DFT results

Within r²SCAN, α-gallium oxide hydroxide is found to have a cell volume per atom of 8 A^3/atom. When it is measured, the volume is 8.21 Å³/atom (303 K, diffraction).
Within r2SCAN+rVV10, GaLa8Sb5 (I-4) is found to have a ρ_calc of 6.62 g cm⁻³, a signed distance to the hull of all other phases (positive above) of 8 meV per atom, a crystal binding energy relative to isolated atoms of 4.82 eV atom⁻¹ and a Fermi-level density of states of 1.05 per eV per atom.
Within HSE06, wadsleyite (dimagnesium silicate) is found to have a calculated lowest direct bandgap of 6.64 eV. When Mg2SiO4 (forsterite, Pnma) is measured, the band gap is 8.7 eV (300 K, normal-incidence specular reflectance).
Ca2MgPd2 (Immm) was studied in the RPA on formation and cohesion (on r2SCAN's orbitals), where its RPA atomization energy per atom equals 2.96 eV atom⁻¹ and its compound formation energy from RPA total energies equals -0.638 eV atom⁻¹.
SnPr2Si2S8 (Cc) was studied in r²SCAN (remark: 4f moments left out), where its net magnetization equals 0.0 μB/atom.
Within r²SCAN, Ni5Fe7 (P4/mmm) is found to have a cell volume per atom of 11 A^3/atom.
Zn7Rh (Fm-3m) was studied in r²SCAN, where its ρ_calc equals 8.49 g cm⁻³, its signed distance to the hull of all other phases (positive above) equals 45 meV per atom, its crystal binding energy relative to isolated atoms equals 2.15 eV atom⁻¹ and its Fermi-level density of states equals 0.31 per eV per atom.
Zn2TeSe(1 1 2) surface (P-4m2) was studied in r²SCAN, where its γ_surf equals 0.3 J/m².
Within r²SCAN, MgBaSi (P4/nmm) is found to have a bulk modulus B of 36 GPa.
MoLa2O6 (P2_12_12_1) was studied in r²SCAN, where its formation enthalpy equals -3.1 eV atom⁻¹.
Within r2SCAN+U, V2OF8 (P2/c) is found to have a calculated lowest direct bandgap of 2.72 eV.
Within r²SCAN, GaV3N (Cmcm) is found to have a cell volume per atom of 12 A^3/atom.
Au2Y5(1 1 -3) surface (C2/c) was studied in r²SCAN, where its electron work function equals 3.2 eV.
Within HSE06, VSbO5 (C2/c) is found to have a formation enthalpy of -1.9 eV atom⁻¹.
TaLa6O12(31-42) surface (R-3) was studied in r²SCAN, where its γ_surf equals 0.8 J/m².
Tl3S2 (Pm) was studied in HSE06, where its calculated lowest direct bandgap equals 0.94 eV.